When FeRhAl2 [Fm-3m] (on the lattice of LiRhAl2) is calculated with DFT (r2SCAN) (remark: doubtful), the density of states within about 0.2 eV of the Fermi level is 0.548 states/eV per atom, the spin polarisation near the Fermi level is -59.02 % and the largest spin moment on one atom is 1.176 μB.
When Sn5Si7 [Cm] is calculated with PET-OMat-S (machine-learned potential), the elastic Debye temperature is 315.1 K.
When NaGaSSe [R3m] is calculated with PBE+D3(BJ), the energy of formation is -0.15 eV per atom.
When lead zirconium oxide [P4mm] is calculated with DFT (PBEsol), the lowest optical phonon at the zone centre (negative if imaginary) is -57.10 cm⁻¹ and the mean electronic relative permittivity is 6.199. When PbZrO3 (Pbam) is measured, the electronic permittivity is 4.8.
When cubic Ba2BiTaO6 (+3% uniaxial strain along [111], other dimensions held) is calculated with DFT (r2SCAN), the calculated smallest direct gap is 3.017 eV. Measurements on Ba2BiTaO6 (R-3) find a band gap of 3.2 eV (film, 40 nm, optical absorption).
We ran HSE06@PBE on TaIrO4 [P2_1/c] (at 10 GPa) and found that its calculated band gap is 1.68 eV.
When Ga2PSb [P-4m2] (+2% biaxial strain in the (001) plane) is calculated with DFT (PBEsol), the volume is 24.6 Å³ per atom.
When Pt3Al7 [Im-3m] (-3% biaxial strain in the (110) plane) is calculated with MEAM (force field) (remark: doubtful: the cells may differ in a second way, such as a distortion that only some of them made, so their differences needn't come from the stated change), the volume is 17.6 Å³ per atom.